Simulation summary

Crystal; Space group; System; measured; Method; Result
Pb4S3Te; R-3m; -; -; PET-OMAD-S (machine-learned potential); energy of formation -0.5 eV per atom
tantalum oxide (Ta2O5); C2/m; (100) plane strained biaxially by -1%; unstrained Ta2O5 (Pmmm): volume 12.73 Å³/atom (diffraction); PET-OMat-S (machine-learned potential); volume 18 Å³ per atom